DFT results

DFT-r2SCAN run on Cr1 Ru3 Ta2 [R3̄m] finished: near-Fermi-level density of states (DOS, window half-width ≈ 0.4 eV) = 0.995 states/eV per atom
DFT-PBEsol run on Hf3ZrBi2As2 [P3m1], P substituting for As (next to 6 Hf), 1 in 8 finished: near-Fermi-level density of states (DOS, window half-width ≈ 0.4 eV) = 0.300 states/eV per atom
EAM (force field) run on Ti2Al3 [I4/mmm] (remark: doubtful: it relaxed to a cell whose proportions differ from the given one's by over 8%; without LO-TO splitting) finished: ω_max(Γ) = 364 1/cm
DFT-r2SCAN run on Al8 Ni1 Y2 [P4/mmm], neutral Ni on the Al site (site 3 of 3), 33-atom cell, from the pure elements finished: energy of formation = 0.44 eV
DFT-r2SCAN run on MgZn3Sn2SO7 [Cm], close pair (remark: doubtful: the reference from which the result counts may be unsound) finished: pair interaction energy (negative = attractive) = -0.117 eV
DFT-PBEsol run on As1 C2 In1 Ta4 [P6̄m2] finished: near-Fermi-level density of states (DOS, window half-width ≈ 0.4 eV) = 0.372 states/eV per atom
DFT-r2SCAN run on Pd1 Zn3 [I4/mmm], neutral missing Pd atom, 36-atom cell, Zn-rich finished: energy of formation = 0.62 eV
DFT-r2SCAN run on Cu1 Pt2 Y1 [P4/mmm], neutral H interstitial, 32-atom cell, from the pure elements (remark: doubtful) finished: energy of formation = 0.57 eV
mTASK run on polar orthorhombic zirconia, Ca on the Zr site, 1 in 8 finished: net spin magnetization integrated over the cell = 2 μ_B, largest local spin magnetic moment μ_spin = 0.557 μ_B
DFT-r2SCAN run on MgCd3Se4 [P-43m], P substituting for Se, 1 in 16 finished: substitutional energy = 2.62 eV
r2SCAN+rVV10 run on BN [P-6m2] finished: atomic volume = 8.7 Å³/atom; vs measured: BN (F-43m): volume = 5.91 Å³/atom (diffraction)
DFT-PBEsol run on Ag1 Mg4 Sc3 [P4/mmm] (remark: without LO-TO splitting) finished: ω_max(Γ) = 269 1/cm